{"formula": "BiGaBa", "sg": "P3m1, #156", "xc": "HSE06", "calculated energy band gap [eV]": 0.41}
{"formula": "NbSr2TlO6", "sg": "P21/c, #14", "xc": "HSE06", "calculated energy band gap [eV]": 3.51}
{"formula": "Er3NdS6", "sg": "P21/m, #11", "xc": "HSE06", "remark": "4f levels left out", "calculated energy band gap [eV]": 1.80}
{"formula": "Sc2MgAu4Sn", "sg": "R-3m", "xc": "HSE06", "calculated energy band gap [eV]": 0.00}
{"formula": "PuCsGeS3", "sg": "P21/m, #11", "xc": "r2SCAN+rVV10", "calculated energy band gap [eV]": 0.54}
{"formula": "orthorhombic silicon monophosphide", "expt.": "band gap 1.71 eV", "xc": "GW (G0W0 from r2SCAN)", "calculated energy band gap [eV]": 2.09}
{"formula": "InAg3Y4", "sg": "R-3m, #166", "xc": "r2SCAN", "calculated energy band gap [eV]": 0.00}
{"formula": "C12H11NO3S2", "sg": "P21", "xc": "HSE06", "calculated energy band gap [eV]": 3.98}
{"formula": "Ga3Y2", "sg": "Cmcm, #63", "xc": "r2SCAN", "calculated energy band gap [eV]": 0.00}
{"formula": "ReY6O12", "sg": "R-3, #148", "xc": "HSE06", "calculated energy band gap [eV]": 1.66}
{"formula": "Ru2FeSn", "sg": "Fm-3m", "xc": "HSE06", "calculated energy band gap [eV]": 0.00}
{"formula": "CeNaSe4", "sg": "P4/nbm, #125", "xc": "HSE06", "calculated energy band gap [eV]": 1.41}
{"formula": "Nb4AlTe4", "sg": "Pbam, #55", "xc": "r2SCAN+rVV10", "calculated energy band gap [eV]": 0.00}
{"formula": "CeKGeSe4", "sg": "P21, #4", "xc": "HSE06", "calculated energy band gap [eV]": 2.49}
{"formula": "zinc chloroborate boracite", "xc": "r2SCAN", "calculated energy band gap [eV]": 5.47}
{"formula": "Ag5YLa2", "sg": "I4/mmm, #139", "xc": "r2SCAN", "calculated energy band gap [eV]": 0.00}